Computed values

Q: What does r²SCAN give for the neutral point defect v_O (next to 1 V) in HfO4V (No. 31) (24-atom cell) (remark: doubtful: a label or description may not fit the structure that was computed)?
A: The net μ_spin per cell is 6 μ_B and the largest local spin magnetic moment μ_spin is 1.672 μ_B.

Q: What does vdW-DF-cx give for the ordered Si0.5Ge0.5(100) surface (No. 51) (9.9 Å film, hydrogen-capped)?
A: The calculated direct gap Eg,dir is 1.225 eV.

Task: estimate the vdW-DF-C09 result for the hexagonal MoSi2(0001) surface (6.6 Å film) (remark: doubtful: it includes the strain energy of another functional's geometry).
Answer: surface energy γ 2.58 J/m^2

Task: estimate the GGA-PBE result for the point defect Ga_Al in AlNZr2 (No. 194) (1 in 8).
Answer: lattice parameter a 3.255 angstrom, c-axis lattice parameter 14.36 angstrom, mean dopant–neighbour distance over the 12 closest atoms 3.113 angstrom and volumetric strain based on volume per atom -0.171 %

Task: estimate the rev-vdW-DF2 result for Se4SnTi (No. 164).
Answer: mean density of states in a window of roughly ±0.4 eV centred on EF 0.295 states/eV per atom

Task: estimate the GGA-PBEsol result for the neutral point defect V_Ag (site 2 of 3) in Ag3BrCl5Li3 (No. 156) (36-atom cell).
Answer: net μ_spin per cell 0.996 μ_B and largest local spin magnetic moment μ_spin 0.091 μ_B

Q: What does PET-OMat-S (machine-learned potential) give for ordered Al2.5In0.5GaN3As (No. 44)?
A: The arithmetic mean of the Voigt and Reuss shear moduli is 59.61 GPa, the Young's modulus E in the Hill approximation is 153.1 GPa, the highest Γ-point phonon frequency of the simulation cell is 622.1 cm⁻¹, the mixing energy relative to In3GaN3As and Al3GaN3As in the Amm2 structure is -27.70 meV/atom, the Poisson's ratio from the Hill-averaged bulk and shear moduli is 0.284 and the estimated Vickers hardness (empirical correlation) is 9.001 GPa.

Task: estimate the MACE-MPA-0 (machine-learned potential) result for the neutral point defect H_i in Bi2O5S (No. 39) (32-atom cell, from the pure elements) (remark: doubtful: it includes the strain energy of another functional's geometry).
Answer: defect formation energy 1.26 eV

Q: What does GGA-PBE give for ordered Al0.5In0.5N (No. 166)?
A: The calculated bandgap is 1.58 eV.
Measurements on Al0.5In0.5N (alloy, wurtzite, P63mc) find an optical gap of 2.56 eV (film, sputtered on sapphire, degenerate n-type 10^20-10^21 cm-3, Burstein-Moss shifted).

Q: What does GGA-PBEsol give for the (110) surface of FeNiB (Fmmm) (3.6 Å film)?
A: The magnetic moment is 0.77 μ_B/atom.

Task: estimate the PBE+D3(BJ) result for BiSbSe2Te (No. 160).
Answer: bulk elastic modulus 40 GPa
Measurements on BiSbSe2Te (alloy, R-3m) find a bulk modulus of 46.5 GPa (high-pressure X-ray diffraction).

Q: What does GGA-PBE give for zinc blende CdO?
A: The bulk elastic modulus is 92 GPa.
In experiments on CdO (halite, Fm-3m), the bulk modulus is 148 GPa (static compression).

Task: estimate the GGA-PBE result for C3GeSn3Zr (No. 160).
Answer: mass per unit volume 6.025 g/cm³, mean nearest-neighbor separation 2.269 angstrom, lattice parameter a 7.682 angstrom, c-axis lattice parameter 8.995 angstrom, average distance d_avg from Sn to the 4 nearest atoms 2.346 angstrom and average distance d_avg from Zr to the 4 nearest atoms 2.324 angstrom

Q: What does HSEsol give for α-SSn (No. 62)?
A: The calculated bandgap is 1.37 eV.
Measurements on SSn (Pnma) find a band gap of 1.09 eV (orthorhombic, 300 K).

Task: estimate the PBE0@PBE result for the CdO3Sn2(100) surface (No. 12) (4.6 Å film).
Answer: ionization energy 5.36 eV

Task: estimate the GLLB-SC result for an isolated sheet of SSeSn.
Answer: calculated bandgap 2.10 eV

Task: estimate the GGA-PBEsol result for Co3NiPd4 (No. 166).
Answer: volume 12.7 Å^3/atom

Task: estimate the WC result for the NiS2(001) surface (No. 62) (11.1 Å film).
Answer: mean density of states in a window of roughly ±0.2 eV centred on EF 0.664 states/eV per atom

Q: What does GGA-PBEsol give for CHf2N3Ti2 (No. 160)?
A: The lattice parameter a is 3.110 angstrom and the c-axis lattice parameter is 30.26 angstrom.

Task: estimate the r2SCAN+rVV10 result for the (11-20) surface of InGa2AlSb4 (R3m) (8.8 Å film).
Answer: ionization energy 4.88 eV

Task: estimate the HSE06@PBE result for the BrKO4(001) surface (No. 88) (13.0 Å film).
Answer: conduction band minimum below the vacuum level 3.80 eV

Task: estimate the TPSS result for the rock salt PbTe(001) surface (16.1 Å film).
Answer: conduction band minimum below the vacuum level 3.62 eV
In experiments on PbTe (Fm-3m), the electron affinity is 4.6 eV (photoemission).

Q: What does SevenNet-0 (machine-learned potential) give for Nb2O8TaV (No. 21) (remark: doubtful: it relaxed to a cell whose proportions differ from the given one's by over 8%)?
A: The Debye temperature from elastic constants is 284.1 K.

Q: What does GGA-PBE give for Zn substituting for As (site 1 of 2) in BaSrPd4As4 (C2/m) (1 in 12)?
A: The lattice parameter a is 11.37 angstrom, the unit cell dimension b is 4.487 angstrom, the c-axis lattice parameter is 9.009 angstrom, the mean dopant–neighbour distance over the 5 closest atoms is 2.657 angstrom and the volumetric strain based on volume per atom is 0.243 %.

Q: What does PBE+D3(BJ) give for an isolated sheet of 1T-NbSe2 (2 layers)?
A: The mean nearest-neighbor separation is 2.597 angstrom, the distance between the outermost atomic planes is 9.521 angstrom and the average spacing between adjacent layers is 6.132 angstrom.

Q: What does r²SCAN give for the point defect Sn_Tl (site 2 of 3) in Th3Tl5 (No. 63) (1 in 20)?
A: The mean density of states in a window of roughly ±0.4 eV centred on EF is 0.567 states/eV per atom.

Task: estimate the LAK result for Al6As2P3Sb (No. 5).
Answer: electron effective mass m* 0.30 m_e

Task: estimate the BLYP result for the point defect S_C in C2ScTa (No. 166) (1 in 14) (remark: doubtful: it includes the strain energy of another functional's geometry).
Answer: substitution energy -0.57 eV

Task: estimate the r²SCAN result for the neutral point defect H_i in LiN3Si2 (No. 36) (36-atom cell).
Answer: net μ_spin per cell 1 μ_B and largest local spin magnetic moment μ_spin 0.058 μ_B

Task: estimate the GGA-PBEsol result for Sc2TiSiO7 (Cm) (remark: doubtful).
Answer: hole conductivity effective mass (directional harmonic mean) 4.751 m_e

Q: What does SevenNet-l3i5 (machine-learned potential) give for Li2ClF (P4/mmm)?
A: The volume is 13.0 Å^3/atom.

Q: What does GGA-PBEsol give for the neutral point defect V_Ru in FeRuS4 (No. 10) (under +1.5% of biaxial strain in the (010) plane (on the ordered crystal's own axes), 24-atom cell) (remark: doubtful)?
A: The net μ_spin per cell is 0.350 μ_B and the largest local spin magnetic moment μ_spin is 0.055 μ_B.